Calculated properties

Co3Al2Si (space group P4/mmm) | DFT (r2SCAN) | CIELAB lightness L* 70 | a* -1 | b* (CIELAB color) 0.00 | CIELAB chroma C* 2
Na4CoAuO5 (space group Cmcm) | r2SCAN+U | principal EFG component Vzz at the Co site 14.9 ×10²¹ V/m² | EFG asymmetry (Co) 0.07 | absolute value of eQV_zz/h at the cobalt nucleus 151 MHz | highest pure quadrupole resonance frequency of cobalt 32.3 MHz
caesium praseodymium sulfate (space group Pnna) | DFT (r2SCAN) | principal EFG component Vzz at the Cs site 2.75 ×10²¹ V/m² | EFG asymmetry (Cs) 0.48 | absolute value of eQV_zz/h at the cesium nucleus 0.228 MHz | highest pure quadrupole resonance frequency of cesium 0.048 MHz | principal EFG component Vzz at the S site 0.54 ×10²¹ V/m² | EFG asymmetry (S) 0.17
Ca3TaN3 (space group Cmcm) | DFT (r2SCAN) | E_hull 17 meV atom⁻¹ | E_coh per atom 5.33 eV atom⁻¹ | crystallographic density Dx 4.77 g/cm^3 | formation energy with SOC -1.252 eV atom⁻¹
C18H16Cl2N2O10 (space group P-1) | r2SCAN+rVV10 | atomic volume 9.9 Å3/atom; vs experiment: volume 10.48 Å³/atom (136 K, diffraction)
Sr3GeSe4 (space group Pmn2_1) | r2SCAN+rVV10 | NN Ge–Se separation 2.55 Å | NN Sr–Se separation 3.09 Å
nickelous nitrate (space group Pa-3) | r2SCAN+U | depth of the opposite-spin VBM below the overall VBM 0.69 eV | spin splitting between the conduction band edges 0.01 eV
Sc2HfNi9 (space group P6_3/mmc) | DFT (r2SCAN) | site-resolved magnetic moment (Sc) -0.05 Bohr magnetons | site-resolved magnetic moment (Hf) -0.04 Bohr magnetons
TiCoZn (space group Cmcm) | DFT (r2SCAN) | absolute value of eQV_zz/h at the cobalt nucleus 6.42 MHz | highest pure quadrupole resonance frequency of cobalt 1.38 MHz | principal EFG component Vzz at the Zn site 7.59 ×10²¹ V/m² | EFG asymmetry (Zn) 0.31 | absolute value of eQV_zz/h at the zinc nucleus 22.4 MHz | highest pure quadrupole resonance frequency of zinc 6.59 MHz
PbSn2I6 (space group R-3m) | r2SCAN+rVV10 | NN Sn–I separation 3.19 Å | NN Pb–I separation 3.23 Å
1T-titanium(IV) telluride (space group P-3m1) | r2SCAN+rVV10 | ε2^inter(3 eV) 13 | ε2^inter(5 eV) 6.0
SrZn6Al4 (space group P-6m2) | DFT (r2SCAN) | ε2^inter(0.5 eV) 127 | ε2^inter(0.75 eV) 91 | ε2^inter(1 eV) 65 | ε2^inter(1.25 eV) 86 | ε2^inter(1.5 eV) 57 | ε2^inter(2 eV) 32
layered double perovskite Cs4Bi2CdCl12 | r2SCAN+rVV10 | bulk-to-shear modulus ratio 2.12 | vl 2.79 km/s | transverse speed of sound 1.50 km/s | average speed of sound 1.68 km/s | characteristic Debye temperature Θ 158 K | minimum lattice thermal conductivity 0.32 W/mK
Cu3GeCl2F6 (space group C2/m) | r2SCAN+U | DOS at the Fermi level 0.20 per eV per atom
Sc2IrSi3 (space group Cm) | DFT (r2SCAN) | energy width ΔE of the hyperbolic window 0.00 eV | average imaginary part of the interband relative permittivity (800–2500 nm) 42
Sr2IrP (space group P2_1/m) | hybrid DFT (HSE06) | bandgap calculated with spin–orbit coupling (SOC) 0.00 eV